Computed values

[HSEsol] zirconium disulphide, nanosheet: calculated band gap = 1.84 eV
[GGA-PBEsol] rocksalt muriate of potash (Fm-3m): calculated band gap = 4.93 eV; vs measured: band gap = 8.4 eV (direct)
[GGA-PBEsol] WSnS2Te2 (Imm2), biaxially strained by +0.5% in the (100) plane: calculated band gap = 0.00 eV
[HSE03] Mg2Pb3Se5 (I4/mmm): calculated band gap = 1.03 eV
[r2SCAN+D3(BJ)] cadmium metastannate (R32): calculated band gap = 1.05 eV; vs measured: CdSnO3 (perovskite): band gap = 3.0 eV
[PBE+D4] MgCd2ZnO4 (Pm), biaxially strained by +0.8% in the (100) plane: calculated band gap = 0.56 eV
[HSE03] NaSr2LaTi4O12 (P-42m): calculated band gap = 3.05 eV
[GGA-PBEsol] BiInSe3, nanosheet, uniaxial strain of +2.4% in the sheet plane, transverse to the shortest primitive vector: calculated band gap = 0.75 eV
[GGA-PBE] MgZnO2 (P3m1), +1% biaxial strain in the (0001) plane, other dimensions held: calculated band gap = 1.53 eV; vs measured: Mg0.5Zn0.5O (alloy): band gap = 4.5 eV (film)
[GGA-PBE] Ba3AsPO8 (R3m), uniaxially strained by +4.5% along [0001]: calculated band gap = 4.03 eV
[RPBE] IrPt7 (Cmmm): calculated band gap = 0.00 eV
[SCAN] Pb5STe4 (I4/mmm), at a pressure of 1 GPa: calculated band gap = 0.56 eV
[WC] ZrSnS4, nanosheet, uniaxial strain of +3% in the sheet plane, transverse to the shortest primitive vector (remark: doubtful: the gap is so narrow that the bands may be crossed or inverted): calculated band gap = 0.13 eV
[GW (G0W0 from PBE)] ZrCl4 (P2/c), at 6 GPa: calculated band gap = 4.97 eV
[GGA-PBEsol] In2AlSb2As (P3m1): calculated band gap = 0.00 eV
[r²SCAN] CeCuSn (P63mc), lattice parameters set to CeAgSn values: calculated band gap = 0.00 eV
[LDA] Pb2ZrRuO6 (P4mm), at 7.5 GPa: calculated band gap = 0.00 eV
[optB88-vdW] Ti2WMoTe8 (P-6m2), uniaxially strained by +0.8% along [1-100]: calculated band gap = 0.00 eV
[HSE06@PBE] WMo3Se8 (Pmm2), uniaxially strained by +1.5% along [100]: calculated band gap = 1.28 eV
[PBE+SOC] SnPbTe2, nanosheet: calculated band gap = 0.46 eV
[non-SCC DFTB+LJ (tight binding)] h-boron nitride, uniaxial [1-100] strain of -3%, laterally clamped (remark: doubtful: the cell may not be fully relaxed): calculated band gap = 3.45 eV; vs measured: unstrained BN (hexagonal, P63/mmc): band gap = 5.95 eV
[r2SCAN+SOC] ZrAl3-type Pd3Mg: calculated band gap = 0.00 eV
[GGA-PBEsol] hexagonal cesium cadmium tribromide: calculated band gap = 2.78 eV; vs measured: optical gap = 4.1 eV (experimental value quoted from earlier work)
[r²SCAN] InAlN2 (Pmn21), -1.5% biaxial strain in the (001) plane: calculated band gap = 1.38 eV; vs measured: Al0.5In0.5N (alloy, wurtzite, P63mc): optical gap = 2.56 eV (film, sputtered on sapphire, degenerate n-type 10^20-10^21 cm-3, Burstein-Moss shifted)